First-principles data

Q: What does GFN1-xTB (tight binding) give for GeSi<sub>3</sub> (R3m)?
A: The atomic volume is 22.5 Å^3/atom.

Q: What does r²SCAN+D3(BJ) give for TiSnSe<sub>4</sub> (P3m1)?
A: The unit cell dimension a is 3.705 Å and the cell parameter along the c axis is 12.32 Å.

Task: estimate the PBEsol result for a slab cut parallel to the (001) plane of SrS (thickness ~9 Å, Ba replacing the outermost Sr atoms).
Answer: calculated energy band gap 1.91 eV

Q: What does PBEsol give for Ga<sub>4</sub>AlN<sub>5</sub> (I-4)?
A: The lowest zone-center optical phonon frequency (negative if imaginary) is 191.4 cm⁻¹.

Q: What does PBEsol give for a sheet of Sn2GeBi3Sb3Se12?
A: The calculated energy band gap is 0.00 eV.

Task: estimate the r²SCAN+rVV10 result for Ga<sub>4</sub>ScAl<sub>3</sub>O<sub>12</sub> (P1).
Answer: reciprocal of the direction-averaged inverse hole effective mass 3.723 m₀ and mixing energy relative to GaAlO<sub>3</sub> and GaScO<sub>3</sub> in the Cm structure -13.24 meV atom⁻¹

Task: estimate the LDA result for iridium incorporated on the platinum sublattice (Ir<sub>Pt</sub>) (11-fold site) in Pt<sub>5</sub>SbSi (P4/mmm) (doped with 5% iridium).
Answer: unit cell dimension a 3.933 Å, cell parameter along the c axis 7.102 Å, average bond length at the dopant site (2 nearest neighbors) 2.431 Å and relative variation of the volume per atom -0.183 %

Task: estimate the LDA result for Ga<sub>5</sub>PAs<sub>4</sub> (R3m).
Answer: reciprocal of the direction-averaged inverse hole effective mass 0.076 m₀

Q: What does r²SCAN+rVV10 give for InGaS<sub>3</sub>(110) surface (C2/m) (11.0 Å thick film)?
A: The calculated energy band gap is 0.48 eV.
In experiments on bulk InGaS3 (P61), the band gap is 2.73 eV (imaging spectroscopic ellipsometry).

Task: estimate the HSE06@PBE result for CsCNS (Pnma).
Answer: calculated energy band gap 5.52 eV

Q: What does PBEsol give for Hf<sub>2</sub>MoWO<sub>10</sub> (Pm) (remark: doubtful: the cell and its end members may not have kept one structure)?
A: The mixing energy relative to HfWO<sub>5</sub> and HfMoO<sub>5</sub> in the Pmc21 structure is 0.556 meV atom⁻¹.

Task: estimate the PBE result for aluminum incorporated on the chromium sublattice (Al<sub>Cr</sub>) in a sheet of GeCrTe<sub>3</sub> (doped with 25% aluminum).
Answer: E<sub>vac</sub> − E<sub>CBM</sub> 4.40 eV

Task: estimate the AM05+U result for Au substituting for Ni in Na2NiO2 (C2/m) (1 in 7).
Answer: net spin magnetization integrated over the cell 0.999 μB and maximum local spin moment 0.396 μB

Task: estimate the LDA result for antimony incorporated on the tantalum sublattice (Sb<sub>Ta</sub>) in TaNbN<sub>2</sub> (Pmm2) (-1% biaxial strain in the (010) plane ({11-20} of the parent hexagonal lattice), 25% Sb doping).
Answer: density of states within about 0.4 eV of the Fermi energy 0.135 states/eV per atom

Q: What does SCAN give for Sn substituting for In in InGaSbAs (R3m) (1 in 7) (remark: doubtful)?
A: The density of states within about 0.4 eV of the Fermi energy is 0.159 states/eV per atom.

Task: estimate the PET-MAD-S 1.6 (machine-learned potential) result for TiNbSi<sub>4</sub> (Pmma).
Answer: bulk modulus B<sub>0</sub> 142 GPa

Q: What does MACE-MPA-0+D3(BJ) (machine-learned potential) give for a two-dimensional crystal of InS (P6<sub>3</sub>/mmc) (layer number N = 1)?
A: The cleavage energy E<sub>cl</sub> is 0.33 J/m^2.

Task: estimate the PBEsol result for SnGeO<sub>4</sub> (P-42<sub>1</sub>m).
Answer: formation energy -1.75 eV/atom

Q: What does LDA give for Sb<sub>2</sub>Te<sub>3</sub> (Pnma)?
A: The electron effective mass m* is 0.20 m₀.

Task: estimate the PBEsol result for Sn<sub>2</sub>Si<sub>3</sub>Ge<sub>5</sub> (C2).
Answer: unit cell dimension a 12.83 Å, cell length b 5.763 Å, cell parameter along the c axis 9.073 Å, theoretical density 4.775 g/cm³, mean nearest-neighbour (NN) spacing 2.447 Å and angle between the a and c axes of the conventional cell 134.8 degrees

Task: estimate the PBE+D3(BJ) result for Sb2STe2 (R3m).
Answer: unit cell dimension a 4.138 Å, cell parameter along the c axis 28.60 Å, theoretical density 6.236 g/cm³, mean nearest-neighbour (NN) spacing 2.894 Å and average spacing between adjacent layers 9.533 Å

Q: What does PBEsol give for a neutral scandium vacancy (V<sub>Sc</sub>) (site 2 of 2) in LaSc<sub>2</sub>BiO<sub>6</sub> (R3) (simulation box of 30 atoms)?
A: The mean outward relaxation of the nearest neighbours around the defect is 0.278 Å and the largest displacement of a host atom is 0.498 Å.

Task: estimate the PBE result for Hf<sub>2</sub>GeSiO<sub>8</sub> (I-4m2).
Answer: calculated energy band gap 4.69 eV

Task: estimate the LDA result for W(111) surface (Im-3m) (10.1 Å thick film).
Answer: density of states within about 0.2 eV of the Fermi energy 0.586 states/eV per atom

Task: estimate the r²SCAN+D3(BJ) result for a two-dimensional crystal of VSe<sub>2</sub> (P-3m1) (3 ML).
Answer: calculated energy band gap 0.00 eV

Task: estimate the HSE06 result for GaAlAs<sub>2</sub>(100) surface (Pmn2<sub>1</sub>) (8.1 Å thick film).
Answer: IP 5.79 eV

Q: What does PBE give for W<sub>4</sub>Mo(010) surface (Fmmm) (8.9 Å thick film) (remark: doubtful)?
A: The density of states within about 0.2 eV of the Fermi energy is 0.791 states/eV per atom.

Task: estimate the PBEsol result for neutral zinc on the nickel site (Zn<sub>Ni</sub>) in ZrNi<sub>4</sub>Zn (F-43m) (simulation box of 24 atoms).
Answer: density of states within about 0.4 eV of the Fermi energy 0.691 states/eV per atom

Q: What does PBEsol give for a slab cut parallel to the (110) plane of PtNiZn<sub>2</sub> (film thickness ca. 9 Å, Miller indices {101} in the underlying tetragonal lattice, Co substitution at the outermost Ni positions)?
A: The magnetization M is 0.15 μ_B/atom.

Q: What does PBEsol+D3(BJ) give for a two-dimensional crystal of Bi<sub>3</sub>SbTe<sub>6</sub> (Pm) (2 ML) (remark: doubtful)?
A: The E<sub>vac</sub> − E<sub>CBM</sub> is 4.51 eV.

Task: estimate the LDA result for rock-salt SrSe (Fm-3m) (remark: doubtful: it includes the strain energy of another functional's geometry).
Answer: formation energy -2.12 eV/atom
Measurements on it find a formation enthalpy of -385.8 kJ/mol (298 K).

Task: estimate the PBE result for the (110) surface of rock-salt ZnO (Fm-3m) (7.7 Å film).
Answer: mean nearest-neighbour (NN) spacing 2.082 Å, separation of the film's two opposite outermost atomic planes 5.985 Å and minimum nearest-neighbour distance 2.059 Å